Calculated properties

Formula  Symmetry  experiment  Functional  Remark  Result
ScHfTi  Pmmn  -  r²SCAN  -  mass density 7.06 g cm⁻³; E_coh 4.98 eV atom⁻¹; DOS at EF 0.84 per eV per atom
Al2CO (aluminum monoxycarbide)  Pna21  -  GGA-PBE  -  average volume per atom 11.4 Å³/atom
NbCoAl  Cmcm  -  r²SCAN  -  largest atom-resolved magnetic moment 1.56 μ_B; saturation magnetic polarisation Js 0.49 T; magnitude of the spin polarization at the Fermi level 19 %; E(lowest non-FM order) − E(FM) 13 meV per magnetic atom
NbFeAs  F-43m  -  GGA-PBE  -  average volume per atom 15.4 Å³/atom
CoF3 (cobalt trifluoride)  P4/mbm  -  r2SCAN+U  -  net magnetic moment μ 0.00 μ_B/atom
Cu2MgSiS4  Pmn21  volume 18.83 Å³/atom (293 K, diffraction)  r2SCANh  -  average volume per atom 18.7 Å³/atom
NiMn12Cl21F5  P1  -  r2SCAN+U+rVV10  -  mass density 3.12 g cm⁻³; ΔE vs. competing phases 40 meV per atom
AcTeF  P4/nmm  -  r2SCAN+rVV10  -  formation energy from the elements -3.12 eV atom⁻¹
GdSI  Pmmn  -  GGA-PBE  -  formation energy from the elements -1.84 eV atom⁻¹
BaAu2O4  I41/a  -  GGA-PBE  -  computed smallest direct gap 1.53 eV
SnClF (tin(II) chloride fluoride)  R-3  SnClF (Pnma): volume 22.59 Å³/atom (diffraction)  r2SCAN+rVV10  -  average volume per atom 23.0 Å³/atom
KCuH2  C2/c  -  AFQMC on cohesion (with the RPA's size correction)  -  AFQMC atomization energy per atom 2.46 eV atom⁻¹; relative correlation contribution to the cohesive energy 43 %
Li2Be(CO3)2  R3  -  HSE  -  computed band gap 4.37 eV
Tm(OH)3  Cc  -  HSE  4f levels left out  computed band gap 6.64 eV
Gd2CBr  P63/mmc  -  r²SCAN  -  average volume per atom 21.6 Å³/atom
CsYCd3Te5  R3m  -  r²SCAN  -  mass density 5.34 g cm⁻³; E_coh 2.93 eV atom⁻¹
Sr2CuAuAs2  Pmma  -  HSE  -  computed band gap 0.18 eV
La4Mg2PdSi3  Immm  -  r²SCAN  -  mass density 5.17 g cm⁻³; ΔE vs. competing phases 37 meV per atom; E_coh 4.42 eV atom⁻¹; DOS at EF 0.67 per eV per atom
Ti6CdPb  Amm2  -  r²SCAN  -  mass density 6.79 g cm⁻³; E_coh 4.06 eV atom⁻¹; DOS at EF 0.73 per eV per atom
RbCr3O8  C2/m  -  r²SCAN  -  mass density 3.28 g cm⁻³; ΔE vs. competing phases -39 meV per atom; E_coh 4.89 eV atom⁻¹
LiCuCl2  P63/mmc  -  HSE  -  computed smallest direct gap 4.83 eV
Ca2NiWO6  P21/c  -  PBEsol+DMFT at 600 K  -  proportion of states on the magnetic ions at that gap's poorer edge 1 %
Cr2TiSe4  C2/m  -  r²SCAN  -  mass density 5.46 g cm⁻³; ΔE vs. competing phases -3 meV per atom; E_coh 4.12 eV atom⁻¹; DOS at EF 0.11 per eV per atom
EuMgSc2O5  Cmcm  -  GGA-PBE  -  mass density 5.29 g cm⁻³; ΔE vs. competing phases 31 meV per atom; E_coh 6.19 eV atom⁻¹; DOS at EF 0.19 per eV per atom